DFT results

InAlGa2P2Bi2 (Amm2, #38) | r²SCAN+D4 | N(E) within ~0.4 eV of EF: 0.069 states/eV per atom
Nb4AsP3 (Pmm2, #25) | PET-MAD-S 1.6 (machine-learned potential) (remark: without LO-TO splitting) | maximum zone-center phonon frequency (no LO-TO splitting): 355 1/cm
rubidium bisulfide (P21/m, #11), +1.5% biaxial strain parallel to (010) | r2SCAN | distance from S to its farthest first-shell neighbor: 1.345 angstrom
Nb3W5 (I-4m2) | PBEsol | N(E) within ~0.2 eV of EF: 0.457 states/eV per atom | Voigt–Reuss–Hill shear modulus: 113.4 GPa | aggregate Young's modulus Y (VRH): 298.5 GPa | c11: 412.7 GPa | c12: 219.3 GPa | c13: 177.2 GPa
BaSrPb4Te6 (C2/m, #12), uniaxial [010] strain of -3.6% | HISS+SOC (remark: doubtful: the step to a band edge, which was taken from another method's bands, may not hold here) | theoretical direct band gap: 1.167 eV
TiIrRhGa (I-4m2, #119) | PBEsol | Debye temperature derived from elastic moduli: 406.1 K
LaSn2 (I41/amd, #141) | r2SCAN | lowest optical phonon frequency at Γ (imaginary shown as negative): 19.66 1/cm
zinc gallium oxide spinel, uniaxial [110] strain of -1.5% | SevenNet-0+D3(BJ) (machine-learned potential) (remark: without LO-TO splitting) | maximum zone-center phonon frequency (no LO-TO splitting): 679 1/cm [experimental value: unstrained ZnGa2O4 (Fd-3m): highest zone-centre phonon 714 cm⁻¹ (Raman)]
lanthanum copper oxysulfide (P4/nmm, #129), at p = 5 GPa | PBEsol (remark: without LO-TO splitting) | maximum zone-center phonon frequency (no LO-TO splitting): 482 1/cm
MgSn4Se5 (R-3m) | r2SCAN | lattice constant a: 4.185 angstrom | lattice constant c: 51.58 angstrom | calculated density: 5.691 g/cm3 | mean nearest-neighbour (NN) spacing: 2.941 angstrom | shortest center-to-vertex distance in the Sn coordination polyhedron: 2.989 angstrom | distance from Sn to its farthest first-shell neighbor: 3.034 angstrom
wurtz-stannite ZnCu2SiS4 | HSE06 | V/N: 18 Å³ per atom [experimental value: volume 18.26 Å³/atom (296 K, diffraction)]
W4MoC5 (Amm2, #38) | PET-OMAD-S (machine-learned potential) | K0: 359 GPa
YCuMg5 (P4/mmm) | r2SCAN | ΔHf: 0.0 eV atom⁻¹
bismuthinite (Bi2S3) (Pnma), -0.8% uniaxial strain along [001] | r²SCAN+D3(BJ)-ATM | strain energy per atom: 0.279 meV atom⁻¹ | uniaxial stress σ (positive in tension): -0.447 GPa
Pd2CuGa (P4/mmm, #123) | PET-OMat-S (machine-learned potential) | V/N: 14 Å³ per atom
FePdPt2 (P4/mmm, #123), +1.5% axial strain along [110] at fixed cross-section | LAK | N(E) within ~0.2 eV of EF: 0.555 states/eV per atom | average band velocity magnitude at EF: 4.359 10⁵ m/s | maximum site-projected spin moment: 3.581 μ_B
La2Cr2O3Te2 (I4/mmm, #139) | PBEsol (remark: not the ground state) | transverse elastic wave velocity in the polycrystal: 2.221 km/s | Debye temperature derived from elastic moduli: 279.1 K
Lu2IrNi3 (R-3m, #166), fixed Sc2IrNi3 cell | PBEsol | N(E) within ~0.2 eV of EF: 0.855 states/eV per atom
Ru3CdAl4 (Pmmm, #47) | PET-MAD-S 1.6 (machine-learned potential) | Voigt–Reuss–Hill shear modulus: 99.61 GPa | aggregate Young's modulus Y (VRH): 248.9 GPa | isotropic Poisson ratio (VRH): 0.249 | longitudinal acoustic velocity (polycrystalline average): 6.239 km/s | transverse elastic wave velocity in the polycrystal: 3.606 km/s | Debye temperature derived from elastic moduli: 492.3 K
MoNi5 (P-62m, #189) | BEEF-vdW | ΔHf: 0.0 eV atom⁻¹
Mn4Al3Si (P4/mmm, #123), +1.5% biaxial strain parallel to (001) | PBEsol (remark: without LO-TO splitting) | maximum zone-center phonon frequency (no LO-TO splitting): 361 1/cm
ZrNbAs (P4/nmm, #129) | MS-PBEl | theoretical Eg: 0.0 eV
Ga3Al2N5 (I-4m2, #119), at p = 4 GPa | HSE06 | theoretical Eg: 4.0 eV [experimental value: Al0.4Ga0.6N (alloy, wurtzite, P63mc): band gap 4.22 eV (film, 295 K, optical transmission)]
C7Si (R3m, #160) | PBEsol | ΔHf: 0.3 eV atom⁻¹
CaNi4O8 (R-3m, #166), uniaxial [0001] strain of -1.5% | LDA | N(E) within ~0.4 eV of EF: 0.544 states/eV per atom | spin polarization near the Fermi level: 25.69 % | maximum site-projected spin moment: 1.240 μ_B
Ga2AlP2As (I-4m2, #119) | LDA (VWN) | theoretical direct band gap: 1.263 eV
YTlSe2 (P63/mmc, #194) | r2SCAN | harmonic average of the effective mass of holes over crystal directions: 0.294 m_e
CaIrNiSi2 (I-4m2) | PET-OMat-S (machine-learned potential) | lowest optical phonon frequency at Γ (imaginary shown as negative): 152.8 1/cm
Na2MgSiSe4 (I-42m, #121) | r2SCAN (remark: without LO-TO splitting) | maximum zone-center phonon frequency (no LO-TO splitting): 420 1/cm
Rb2KTlCl4 (P2/m) | PBEsol (remark: doubtful) | harmonic average of the effective mass of holes over crystal directions: 1.727 m_e
CdZn3O4 (P-4m2, #115) | HSE06 | lowest optical phonon frequency at Γ (imaginary shown as negative): 72.44 1/cm
CsVI3 (P63/mmc, #194) | r2SCAN (remark: not the ground state; without LO-TO splitting) | maximum zone-center phonon frequency (no LO-TO splitting): 225 1/cm